DFT results

A sheet of Hf2SSe3 (+1.5% biaxial strain in its plane) was studied in GGA-PBE, where its strain-induced change in total energy equals 4.657 meV/atom and its mean normal membrane stress (tension positive) equals 1.192 N/m.
PbSnAs2 in R3m was studied in PET-OMAD-S+D3(BJ) (machine-learned potential), where its minimum optical phonon frequency ω_min at the Γ point (imaginary modes negative) equals 23.80 cm^-1.
Within MACE-MPA-0 (machine-learned potential), rock-salt CdTe in Fm-3m (-3% biaxial strain in the (001) plane) is found to have a strain-induced change in total energy of 15.26 meV/atom and an average in-plane stress (tensile positive) of -3.047 GPa.
Bi2RuFeO6 in R3 (+1.6% strain applied along the [0001] axis) was studied in GGA-PBEsol, where its total magnetic moment per atom equals 0.39 μB per atom.
Within r2SCAN+rVV10, TiTaAl2 in P2/m is found to have a mean atomic volume of 16.7 Å3/atom.
Within r2SCAN+SOC, InBSb2 in P3m1 is found to have a N(E) within ~0.2 eV of EF of 0.193 states/eV per atom and an average band velocity magnitude at EF of 4.177 10⁵ m/s.
Within GGA-PBE, Li2RhGa in F-43m (constrained to the Li2AuGa lattice) is found to have a nearest-neighbor distance averaged over all atoms of 2.708 Å and a ⟨dNN⟩ (Rh site, 8-fold coordination) of 2.708 Å.
ordered Zn0.5Hg0.5S0.5Te0.5 in Pmm2 was studied in r²SCAN, where its calculated density equals 6.535 g cm⁻³, its nearest-neighbor distance averaged over all atoms equals 2.510 Å, its lattice parameter along the a axis equals 4.187 Å, its unit-cell edge length b equals 4.284 Å, its length of lattice vector c equals 6.029 Å and its ⟨dNN⟩ (Zn site, 6-fold coordination) equals 3.013 Å.
ordered W0.5Mo0.5Ge0.5Si1.5 in Amm2 (-2.25% [010] uniaxial strain, lateral dimensions fixed) was studied in LDA, where its calculated bandgap equals 0.00 eV.
Within HSE06@PBE, SrAl2HfO6 in P4/mmm is found to have a calculated lowest direct band-gap energy E_dir of 4.669 eV.
Ru2AsS in Pmm2 was studied in LDA, where its lattice parameter along the a axis equals 2.853 Å, its unit-cell edge length b equals 3.514 Å, its length of lattice vector c equals 5.831 Å, its calculated density equals 8.778 g cm⁻³ and its nearest-neighbor distance averaged over all atoms equals 2.374 Å.
Within GGA-PBE, FeCoSi in P-3m1 (+2.4% biaxial strain in the (0001) plane) is found to have a perpendicular strain ε⊥ along the (0001) normal of -1.345 %.
In the lab, unstrained LaHg (Pm-3m) shows a volume of 28.85 Å³/atom (diffraction). CsCl-type LaHg in Pm-3m ((001) biaxial strain, ε = -1.5%) was studied in r²SCAN, where its mean atomic volume equals 29.4 Å3/atom.
Experimentally, Ba2ZnSb2 (Ibam) has a volume of 35.37 Å³/atom (200 K, diffraction). Ba2ZnSb2 in Ibam was studied in PET-MAD-S 1.6+D3(BJ) (machine-learned potential), where its mean atomic volume equals 35.0 Å3/atom.
When K2NiAs2 (Cmcm) is measured, a = 6.606, b = 13.867, c = 5.745 Å (diffraction, on the paper's own axes). Within LDA, K2NiAs2 in Cmcm is found to have a lattice parameter along the a axis of 6.404 Å, a unit-cell edge length b of 13.53 Å, a length of lattice vector c of 5.614 Å, a calculated density of 3.917 g cm⁻³, a nearest-neighbor distance averaged over all atoms of 2.672 Å and a shortest bond length from K to its first coordination sphere of 3.123 Å.
Within PET-MAD-S 1.6 (machine-learned potential), HfNbGe4 in F222 is found to have a bulk modulus B of 124 GPa.
Within r²SCAN, Mg3CdZn4O8 in Pm (+2.4% biaxial strain in the (001) plane, other dimensions held) is found to have a nearest-neighbor distance averaged over all atoms of 2.007 Å, a shortest bond length from Cd to its first coordination sphere of 2.192 Å and a longest Cd–X distance (X = first-shell neighbor) of 2.266 Å.
Within GGA-PBEsol, AgCu2Co in P-6m2 (on the lattice of AgCu2Al) is found to have a total magnetic moment per atom of 0.42 μB per atom.
Within revPBE, Ag3Cu3Sn2 in Pmm2 (strained +1.5% in shear between [010] and [001]) is found to have a N(E) within ~0.2 eV of EF of 0.281 states/eV per atom.
osmium(VI) oxide in Pm-3m was studied in GGA-PBEsol (remark: doubtful: two programs disagree under PBEsol), where its mean atomic volume equals 13.1 Å3/atom.
In experiments on Ge0.3Si0.7 (alloy, Fd-3m), the highest zone-centre phonon is 499 cm⁻¹ (film, Raman). ordered Ge0.3Si0.7 in R3m was studied in Tersoff (force field) (remark: without LO-TO splitting), where its maximum zone-center phonon frequency (no LO-TO splitting) equals 524 cm^-1.
rhombohedral elemental antimony (+2% biaxial strain parallel to (0001), zero out-of-plane strain) was studied in MACE-MPA-0 (machine-learned potential), where its minimum optical phonon frequency ω_min at the Γ point (imaginary modes negative) equals 119.3 cm^-1.
α-elemental tin (P = 2 GPa) was studied in WC, where its N(E) within ~0.2 eV of EF equals 0.051 states/eV per atom.
Mg3CuO4 in C2/m was studied in MACE-MPA-0 (machine-learned potential), where its mean atomic volume equals 9.7 Å3/atom.